Simulation summary

Crystal; Symmetry; lab value; Theory; Remark; K_0 [GPa]
tetragonal GaNiPdMn; I-4m2; -; PET-OMat-S (machine-learned potential); -; 136
tetragonal GaPtMg; I4mm; -; PBEsol; -; 113
tetragonal Ru5AgCo4; P4/mmm; -; r2SCAN; doubtful; 144
monoclinic AlPSe; P21/m; -; r²SCAN+D3(BJ); -; 23
monoclinic Ga4Au2Sc3; C2/m; -; SevenNet-0 (machine-learned potential); -; 88
AuPd4In; Cmmm; -; HSE06; doubtful: it relaxed to a cell whose proportions differ from the given one's by over 8%; 151
tetragonal Zn3NiTi8; P4/mmm; -; PBEsol; -; 130
rhombohedral PbSb2S4; R-3m; -; rev-vdW-DF2; -; 39
RbNa2Bi; Fm-3m; -; PBEsol; -; 17
tetragonal SnZnK2Se4; I-42m; -; PBEsol; -; 24
CrN2; P-6m2; CrN2 (P63/mmc): bulk modulus = 286 GPa (in situ high-pressure X-ray diffraction); vdW-DF; -; 303
CoPS; P213; -; r2SCAN; -; 159